First-principles data

When unstrained WO3 (P21/c) is measured, the volume is 13.24 Å³/atom (diffraction). PBEsol predicts that monoclinic WO3 (P21/c) (-3% uniaxial strain along [100]) has a mean atomic volume of 13.5 Å³/atom.
PBEsol predicts that CuCd2GaSe4 (I-42m) has a mean atomic volume of 24.6 Å³/atom.
PBEsol gives Sr2WO5 (C2/c) (+1.2% biaxial strain parallel to (001)) a mean atomic volume of 14.8 Å³/atom.
SevenNet-0 (machine-learned potential) gives TaTiVCu (Ama2) a mean atomic volume of 15.2 Å³/atom.